{"compound": "corundum-type Ga₂O₃", "method": "r2SCAN+rVV10", "V/N [A^3/atom]": 9.6, "experiment": "Ga2O3 (C2/m): volume 10.44 Å³/atom (273 K, diffraction)"}
{"compound": "(110)-oriented Sn₄AuRb₃ surface", "space_group": "Pmmn", "method": "r2SCAN+rVV10", "VBM depth below vacuum [eV]": 2.44}
{"compound": "BiErSr₂O₆", "space_group": "P2₁/c", "method": "r2SCAN", "BTE-calculated LTC along the a axis at 300 K using r2SCAN [W/(m K)]": 3.92, "lattice thermal cond. κ_latt ∥ b (T = 300 K, r2SCAN, Boltzmann eq.) [W/(m K)]": 3.64, "lattice thermal conductivity along the c axis at 300 K (BTE, r2SCAN) [W/(m K)]": 3.95, "phonon mean free path at 50% cumulative lattice thermal conductivity at 300 K (BTE, r2SCAN) [nm]": 41.9, "r2SCAN-BTE orientationally averaged lattice thermal conductivity at 300 K in the isotopically pure limit [W/(m K)]": 3.88, "four-phonon contribution to the total scattering rate of heat-carrying phonons at 300 K (BTE, r2SCAN) [%]": 9.0}
{"compound": "RuLaBa₂O₆", "space_group": "C2/m", "method": "r2SCAN, with HSE06's ε∞", "highest zone-centre phonon wavenumber with the longitudinal-optical (LO) correction [cm^-1]": 741, "zero-frequency birefringence": 0.407}
{"compound": "Bi₄GeSe₇", "space_group": "P-3m1", "method": "HSE06", "calculated electronic band gap [eV]": 0.86}
{"compound": "Mg2GaCr3S8", "space_group": "R-3m", "method": "Boltzmann equation in r2SCAN", "remark": "without scattering by spins", "κL anisotropy (max/min) at 300 K from the r²SCAN phonon BTE": 1.07, "300 K lattice thermal conductivity (LTC) in the lowest-κ direction from r2SCAN Boltzmann transport calculations [W/(m K)]": 10.21, "average κL (r2SCAN, 300 K) [W/(m K)]": 10.71}
{"compound": "Bi₄ZnPr₂", "space_group": "P-4m2", "method": "r2SCAN", "bulk resistivity at room temperature [uOhm cm]": 21.9}
{"compound": "ZnTi₃B₄", "space_group": "Pmmm", "method": "r2SCAN", "vF [10⁵ m/s]": 4.16, "plasma frequency along the a axis [eV]": 3.02, "plasma frequency ωp along b [eV]": 3.28, "unscreened plasma frequency along c [eV]": 2.10}